Calculated properties

Task: estimate the r2SCAN+rVV10 result for Rb(H2SeO3)(HSeO3) (P212121).
Answer: cohesive energy 3.66 eV per atom

Task: estimate the RPBE result for CsSnI3 (Pnma).
Answer: volume 52.5 Å³ per atom
When it is measured, the volume is 43.59 Å³/atom (300 K, diffraction).

Task: estimate the rev-vdW-DF2 result for potassium peroxide (Cmce).
Answer: lattice constant a 6.732 Å, lattice constant b 6.963 Å and lattice constant c 6.436 Å
As measured, it has a = 6.736, b = 7.001, c = 6.479 Å (diffraction, on the paper's own axes).

Q: What does optB86b-vdW give for Na2CdSnS4 (C2)?
A: The volume is 26.3 Å³ per atom.

Q: What does B3LYP give for TaCl3 (C2/m) (remark: it relaxed far from the starting structure)?
A: The formation energy is -1.38 eV per atom.
In experiments on TaCl3 (phase not stated), the formation enthalpy is -553.12 kJ/mol (298 K).

Q: What does BLYP give for CuSe3Br (Pmna) (remark: it relaxed far from the starting structure)?
A: The volume is 31.5 Å³ per atom.
In experiments on it, the volume is 24.80 Å³/atom (diffraction).

Task: estimate the HSE06, changed by as much as spin-orbit coupling changes the semilocal one result for lead fluoride (Fm-3m) (on the r2SCAN structure).
Answer: calculated band gap 5.32 eV
Measurements on it find a band gap of 5.0 eV (CaF2 type, approximate).

Task: estimate the r2SCANh result for aluminum iodide (P2_1/c).
Answer: volume 45.3 Å³ per atom
In experiments on it, the volume is 41.17 Å³/atom (diffraction).

Q: What does BEEF-vdW give for antiperovskite MgNi3C?
A: The lattice constant a is 3.840 Å.
As measured, it has a = 3.81 Å (powder).

Q: What does AM05 give for hcp Cd (P63/mmc)?
A: The volume is 21.1 Å³ per atom.
Measurements on it find a volume of 21.59 Å³/atom (diffraction).

Q: What does vdW-DF-cx give for CrCl3 (C2/m)?
A: The lattice constant a is 5.946 Å, the lattice constant b is 10.297 Å, the lattice constant c is 6.153 Å and the cell angle β is 108.15 degrees.
Measurements on it find a = 5.967, b = 10.332, c = 6.131 Å (single crystal, 293 K, single-crystal X-ray diffraction, on the paper's own axes).

Q: What does vdW-DF2 give for scheelite-type barium tungstate (remark: without LO-TO splitting)?
A: The highest zone-center phonon is 876 cm⁻¹.
In experiments on it, the highest zone-centre phonon is 926 cm⁻¹ (scheelite, single crystal, 300 K, Raman scattering).

Q: What does revPBE give for Hg3AsS4Br (P6_3mc) (remark: it relaxed far from the starting structure)?
A: The volume is 40.0 Å³ per atom.

Task: estimate the PBE0 result for cubic perovskite barium titanate.
Answer: formation energy -3.24 eV per atom
When BaTiO3 (P4mm) is measured, the formation enthalpy is -1660 kJ/mol (298 K, Barin's thermochemical tables).

Task: estimate the MS2 result for TiMn2 (P63/mmc).
Answer: volume 12.8 Å³ per atom
Measurements on it find a volume of 13.27 Å³/atom (diffraction).

Q: What does PBEsol give for B1 barium oxide?
A: The static dielectric constant is 111.0.
As measured, it has a static permittivity of 34 (298 K).

Q: What does HSEsol give for hexagonal close-packed titanium?
A: The isotropic shear modulus is 73.5 GPa, the isotropic Young's modulus is 186 GPa, the isotropic Poisson's ratio is 0.267, the elastic constant C11 is 232 GPa, the elastic constant C12 is 88.4 GPa and the elastic constant C13 is 81.6 GPa.
As measured, Ti (P63/mmc) has a shear modulus of 44.8 GPa (99.0% Ti), a Young's modulus of 110 GPa (annealed), a Poisson's ratio of 0.34 (hcp), a C11 of 162.4 GPa (single crystal), a C12 of 92 GPa (hcp alpha, single crystal, ultrasonic) and a C13 of 69 GPa (hcp, single crystal, 298 K).

Task: estimate the r2SCAN result for chalcopyrite copper indium diselenide.
Answer: lattice constant a 5.803 Å and lattice constant c 11.672 Å
Measurements on it find a = 5.79, c = 11.62 Å (chalcopyrite).

Task: estimate the AM05 result for L10 FePt (P4/mmm).
Answer: lattice constant a 2.706 Å and lattice constant c 3.622 Å
In the lab, it shows a = 2.719, c = 3.722 Å (CuAu type (L1_0), primitive tetragonal cell, c/a = 1.369).

Task: estimate the BLYP result for orthorhombic palladium monogermanide.
Answer: lattice constant a 5.994 Å, lattice constant b 3.682 Å and lattice constant c 6.481 Å
In the lab, it shows a = 5.782, b = 3.481, c = 6.259 Å (on the paper's own axes).

Q: What does revTPSS give for mullite-type BiMn2O5?
A: The formation energy is -1.65 eV per atom.

Task: estimate the r2SCAN result for LaNi (Cmcm).
Answer: lattice constant a 3.828 Å, lattice constant b 10.953 Å and lattice constant c 4.344 Å
Experimentally, it has a = 3.907, b = 10.81, c = 4.396 Å (on the paper's own axes).

Task: estimate the r2SCAN+U with independent particles and HSE06's gap, where absorption reaches 1 per μm result for hexagonal cerium(III) oxide (on the r2SCAN+U structure).
Answer: calculated optical gap 2.99 eV
In the lab, Ce2O3 (P-3m1) shows a band gap of 2.4 eV.

Q: What does PBEsol give for holmium cobaltite (Pnma) (remark: 4f levels left out)?
A: The calculated band gap is 0.32 eV.